{"compound": "ordered Sn0.75Si0.25C", "space_group": "P-43m", "system": "(001) biaxial strain, ε = +2.4%", "method": "optB86b-vdW", "calculated band gap [eV]": 1.4}
{"compound": "Tl2CoF5", "space_group": "Cmcm", "method": "PBE+U", "magnetic moment [μB/atom]": 0.0}
{"compound": "Mn2FePd3", "space_group": "Cmmm", "system": "[100], [001] shear strain component = +5.4%", "method": "LDA", "magnetic moment [μB/atom]": 1.8}
{"compound": "Heusler VMn2Al", "method": "SevenNet-l3i5 (machine-learned potential)", "volume [Å³/atom]": 12}
{"compound": "InGaC3N6", "space_group": "R3c", "method": "r2SCAN", "hole mass (harmonic mean over directions) [m_e]": 2.004}
{"compound": "PtCo3Ge2Si2", "space_group": "Pm", "method": "rev-vdW-DF2", "volume [Å³/atom]": 13}
{"compound": "BaSr2O3", "space_group": "P-3m1", "system": "under uniaxial strain of -3% in the [0001] direction, other dimensions fixed", "method": "SevenNet-l3i5 (machine-learned potential)", "energy relative to the unstrained cell [meV/atom]": 7.720, "uniaxial stress, positive in tension [GPa]": -4.334}
{"compound": "CsCl-type LiAu", "space_group": "Pm-3m", "method": "AM05", "bulk modulus [GPa]": 73}
{"compound": "Zr2Se3Te", "space_group": "P-3m1", "method": "PBE+D3(BJ)", "formation energy [eV/atom]": -1.2}
{"compound": "Y2Sc2GaN5", "space_group": "R3m", "method": "MS2", "electron effective mass [m_e]": 0.30}
{"compound": "CoPtSn4", "space_group": "P4/mmm", "method": "MACE-MPA-0 (machine-learned potential)", "elastic constant C44 [GPa]": 23.72, "Poisson's ratio (Hill average)": 0.345, "longitudinal speed of sound in a polycrystal [km/s]": 3.697, "transverse speed of sound in a polycrystal [km/s]": 1.800, "elastic Debye temperature [K]": 216.2}
{"compound": "alpha-cristobalite SiO2", "space_group": "P43212", "system": "-2% uniaxial strain along [110]", "experiment": "unstrained SiO2 (P42/mnm): optical gap = 8.75 eV (single crystal, 290 K, optical absorption threshold)", "method": "PBE0@PBE", "calculated smallest direct gap [eV]": 8.065}
{"compound": "hexagonal La2O2S", "system": "(0001) biaxial strain, ε = +1.5%", "method": "PBE", "strain normal to the (0001) plane [%]": -1.278}
{"compound": "β-GaAlO3", "space_group": "C2/m", "system": "+3% uniaxial strain along [010]", "method": "PBE", "hole mass (harmonic mean over directions) [m_e]": 5.491, "energy relative to the unstrained cell [meV/atom]": 7.529, "uniaxial stress, positive in tension [GPa]": 7.727}
{"compound": "La3LuO6", "space_group": "Pm", "method": "vdW-DF", "remark": "doubtful: it includes the strain energy of another functional's geometry", "formation energy [eV/atom]": -3.7}
{"compound": "GeSi3", "space_group": "P-4m2", "system": "+3% biaxial strain in the (100) plane", "method": "LDA", "lowest optical phonon at the zone centre (negative if imaginary) [cm⁻¹]": 130.5}
{"compound": "GaInAsSb", "space_group": "R3m", "method": "MACE-MPA-0 (machine-learned potential)", "shear modulus (Hill average) [GPa]": 22.28, "Young's modulus (Hill average) [GPa]": 57.81, "elastic constant C11 [GPa]": 83.87, "elastic constant C12 [GPa]": 32.62, "elastic constant C13 [GPa]": 26.07, "elastic constant C33 [GPa]": 90.90}
{"compound": "Ag2InGe", "space_group": "Fm-3m", "method": "PBEsol", "volume [Å³/atom]": 19}
{"compound": "Sr3Hg3As2P", "space_group": "P-6", "system": "using the Ca3Hg3As2P cell parameters", "method": "r2SCAN", "calculated band gap [eV]": 0.0}
{"compound": "AuZnGa", "space_group": "F-43m", "method": "r2SCAN", "lowest optical phonon at the zone centre (negative if imaginary) [cm⁻¹]": 139.4}
{"compound": "ordered Sn0.125Si0.375Ge0.5", "space_group": "Pmm2", "system": "(001) biaxial strain, ε = +2%", "method": "r2SCAN", "remark": "without LO-TO splitting", "highest zone-center phonon [cm-1]": 396}
{"compound": "Sn2GeZnO4", "system": "sheet", "method": "HSE06@PBE", "remark": "doubtful", "electron affinity [eV]": 2.2}
{"compound": "Ba2ZrTiO6", "space_group": "P4/mmm", "system": "+2% [110] uniaxial strain", "method": "PBEsol", "energy relative to the unstrained cell [meV/atom]": 4.216, "uniaxial stress, positive in tension [GPa]": 5.029}
{"compound": "Co3O4", "space_group": "Fd-3m", "experiment": "ordered moment = 3.26 μB (spinel, for Co, 4.2 K, Co2+ on tetrahedral A sites)", "method": "PBE", "largest spin moment on one atom [μB]": 2.287}